{"compound": "alpha-Si₃N₄", "space_group": "P31c", "system": "+2.4% biaxial strain in the (0001) plane, other dimensions held", "method": "GGA-PBE", "remark": "doubtful", "strain energy [meV/atom]": 19.51}
{"compound": "cubic AuLiGa₂", "space_group": "Fm3̄m", "method": "MS2", "electronic density of states near the Fermi level (within about 0.2 eV) [states/eV per atom]": 0.279, "Fermi-surface average of vF [10⁵ m/s]": 10.61}
{"compound": "CdFeBr4", "system": "sheet, on the lattice of MnFeBr4", "method": "r²SCAN", "electron work function [eV]": 5.1}
{"compound": "AlB3N3As", "space_group": "Imm2", "system": "on the lattice of AlB3N3P", "method": "rev-vdW-DF2", "⟨dNN⟩ [Å]": 1.545, "mean distance d_avg of the 3 nearest atoms from the As site [Å]": 1.927}
{"compound": "Mo", "space_group": "Im-3m", "method": "r2SCAN+rVV10", "bulk modulus [GPa]": 279, "measured": "bulk modulus = 272.5 GPa (bcc)"}
{"compound": "orthorhombic MgMn₂Se₃", "space_group": "Cmcm", "method": "DFT-LDA", "net magnetization [μB/atom]": 0.0}
{"compound": "fluorite-type AuGa₂", "method": "DFT-LDA", "electronic density of states near the Fermi level (within about 0.2 eV) [states/eV per atom]": 0.297, "Fermi-surface average of vF [10⁵ m/s]": 11.64, "arithmetic mean of the Voigt and Reuss shear moduli [GPa]": 18.13, "Young's modulus E in the Hill approximation [GPa]": 51.31, "elastic stiffness coefficient c11 [GPa]": 116.2, "elastic stiffness coefficient c12 [GPa]": 92.20}
{"compound": "rhombohedral HgIn", "space_group": "R3̄m", "system": "+2.4% biaxial strain in the (0001) plane", "method": "GGA-PBEsol", "remark": "doubtful", "strain energy [meV/atom]": 4.789}
{"compound": "orthorhombic WNb₂VO₈", "space_group": "Pmmm", "method": "GGA-PBE", "electronic density of states near the Fermi level (within about 0.4 eV) [states/eV per atom]": 0.495, "spin polarization around the Fermi energy [%]": 34.28, "largest on-site spin moment [μ_B]": 1.648}
{"compound": "trigonal ZrSSe", "space_group": "P3m1", "system": "on the lattice of SnSSe", "method": "PBE+D3(BJ)", "⟨dNN⟩ [Å]": 2.613, "mean distance d_avg of the 6 nearest atoms from the Zr site [Å]": 2.637}
{"compound": "zinc-blende HgSe", "space_group": "F4̄3m", "system": "+4.5% biaxial strain in the (001) plane", "method": "r²SCAN", "frequency of the lowest Γ-point optical mode (negative values denote imaginary frequencies) [cm-1]": 99.14}
{"compound": "Hf₃TaS₃Se₅", "system": "nanosheet, +1% biaxial strain in its plane", "method": "r²SCAN", "electron work function [eV]": 5.1}
{"compound": "GeNBr", "system": "nanosheet, on the lattice of TiNBr", "method": "PET-OMat-S (machine-learned potential)", "remark": "without LO-TO splitting", "top zone-centre optical mode [cm-1]": 713}
{"compound": "PbSiGe2", "space_group": "P-4m2", "method": "rVV10", "atomic volume [Å³/atom]": 28}
{"compound": "orthorhombic tridymite (SiO₂)", "space_group": "C222₁", "method": "WC", "calculated direct band gap [eV]": 5.841, "measured": "SiO2 (P42/mnm): optical gap = 8.75 eV (single crystal, 290 K, optical absorption threshold)"}
{"compound": "hexagonal PbSiN₂", "space_group": "P6̄m2", "method": "r2SCAN+rVV10", "electronic density of states near the Fermi level (within about 0.2 eV) [states/eV per atom]": 0.559, "Fermi-surface average of vF [10⁵ m/s]": 4.507}
{"compound": "tetragonal ScCo₄Si₂", "space_group": "P4₂/mnm", "method": "GGA-PBE", "E_f [eV atom⁻¹]": -0.6}
{"compound": "orthorhombic Ca₂AgSn", "space_group": "Amm2", "method": "revPBE", "E_f [eV atom⁻¹]": -0.5}
{"compound": "Co2GeSi", "space_group": "P4/mmm", "system": "at 8 GPa", "method": "DFT-LDA", "calculated band gap [eV]": 0.0}
{"compound": "alpha-HfNBr", "method": "optB88-vdW", "atomic volume [Å³/atom]": 21, "measured": "volume = 21.12 Å³/atom (diffraction)"}
{"compound": "tetragonal Zn₂SiO₄", "space_group": "I4̄2d", "system": "+4.5% shear strain between [110] and [001]", "method": "GGA-PBE", "strain energy [meV/atom]": 4.974, "τ_shear [GPa]": 2.981}
{"compound": "Sr2Hg4TlIn", "space_group": "R-3m", "system": "-2.4% uniaxial strain along [0001]", "method": "GGA-PBEsol", "electronic density of states near the Fermi level (within about 0.2 eV) [states/eV per atom]": 0.462, "strain energy [meV/atom]": 1.913, "σ_uniaxial (tensile > 0) [GPa]": -1.122}
{"compound": "rhombohedral YLuO₃", "space_group": "R3c", "method": "MACE-MPA-0 (machine-learned potential)", "frequency of the lowest Γ-point optical mode (negative values denote imaginary frequencies) [cm-1]": 123.5}
{"compound": "orthorhombic Cu₅NiSn₂", "space_group": "Pmm2", "system": "-1.2% uniaxial strain along [001]", "method": "r²SCAN", "atomic volume [Å³/atom]": 14}
{"compound": "trigonal PbCdS₂", "space_group": "P3m1", "method": "DFT-LDA", "E_f [eV atom⁻¹]": -0.5}
{"compound": "monoclinic Hg₅Se₂Te₃", "space_group": "Cm", "method": "Stillinger-Weber (force field)", "frequency of the lowest Γ-point optical mode (negative values denote imaginary frequencies) [cm-1]": 41.60}
{"compound": "Ba2TiSnO6", "space_group": "P4/mmm", "system": "-1.5% biaxial strain in the (110) plane", "method": "GGA-PBEsol", "atomic volume [Å³/atom]": 13}
{"compound": "trigonal Al₄ZrC₄", "space_group": "P3̄m1", "method": "GGA-PBE", "atomic volume [Å³/atom]": 12}
{"compound": "monoclinic CsLaNi₄As₄", "space_group": "C2/m", "method": "GGA-PBE", "electronic density of states near the Fermi level (within about 0.2 eV) [states/eV per atom]": 0.724}
{"compound": "orthorhombic V₂SiGe₃", "space_group": "Amm2", "method": "GGA-PBE", "electronic density of states near the Fermi level (within about 0.2 eV) [states/eV per atom]": 0.450}
{"compound": "GeSb₂Te₄", "system": "nanosheet", "method": "HSE03", "calculated band gap [eV]": 0.9}
{"compound": "As2Te3", "system": "sheet", "method": "GGA-PBEsol", "calculated direct band gap [eV]": 0.971}